| Crystal | Symmetry | Case | Theory | Remark | Result | lab value |
|---|---|---|---|---|---|---|
| GdY3Ti4O12 | Pm | - | SevenNet-0 (machine-learned potential) | not the ground state | volume 12 Å³/atom | - |
| α-NiMoO4 | C2/m | - | B3PW91 | - | magnetic moment 0.3 μB/atom | - |
| TiBi2FeO6 | R3 | - | DFT-r2SCAN | - | magnetic moment 0.4 μB/atom | - |
| ScTaRuIn | P4mm | - | DFT-r2SCAN | - | formation energy -0.4 eV/atom | - |
| Cs2CrBr6 | Fm-3m | - | DFT-r2SCAN | - | lattice constant a 10.72 Å; density 4.293 g/cm³; mean distance to the nearest neighbour 2.789 Å; shortest distance from Cr to its first shell of neighbours 2.501 Å; longest distance from Cr to its first shell of neighbours 2.501 Å | - |
| Rh6FeCuGa8 | I4/mmm | - | DFT-r2SCAN | - | density of states within about 0.4 eV of the Fermi level 0.327 states/eV per atom; spin polarisation near the Fermi level -0.60 %; largest spin moment on one atom 1.964 μB | - |
| Hf11Mo | Immm | - | PET-MAD-S 1.6 (machine-learned potential) | - | volume 22 Å³/atom | - |
| Pd3Au2Ga2 | C2/m | - | PET-OMat-S (machine-learned potential) | - | formation energy -0.4 eV/atom | - |
| AuAg2Te2 | C2/m | - | DFT-PBEsol | - | density of states within about 0.2 eV of the Fermi level 0.290 states/eV per atom | - |
| L12 LaSn3 | Pm-3m | - | DFT-PBEsol | doubtful | density of states within about 0.2 eV of the Fermi level 0.585 states/eV per atom | - |
| Y2CuAgSe4 | Pm | +1.2% biaxial strain in the (001) plane | DFT-r2SCAN | - | calculated band gap 1.6 eV | - |
| C15 ZrFe2 | Fd-3m | on the lattice of NpFe2 | HISS | - | density of states within about 0.2 eV of the Fermi level 0.435 states/eV per atom; spin polarisation near the Fermi level 26.46 %; largest spin moment on one atom 2.796 μB | unstrained ZrFe2 (Fd-3m): ordered moment 2.11 μB (single crystal, for Fe, 4.2 K, polarized and unpolarized neutron diffraction) |
| Ta7Pd | Pm-3 | - | DFT (LDA) | - | density of states within about 0.2 eV of the Fermi level 1.176 states/eV per atom | - |
| Cr8Al | I4/mmm | - | PET-OMat-S (machine-learned potential) | without LO-TO splitting | highest zone-center phonon 378 cm-1 | - |
| WMo2Se6 | P-6m2 | (0001) biaxial strain, ε = +3% | DD-r2SCANH | - | calculated band gap 1.1 eV | - |
| BaCu3O4 | Cmmm | +1.5% uniaxial deformation along [001] | DFT-PBEsol | - | density of states within about 0.2 eV of the Fermi level 0.338 states/eV per atom; spin polarisation near the Fermi level 1.43 %; uniaxial stress, positive in tension 0.877 GPa | - |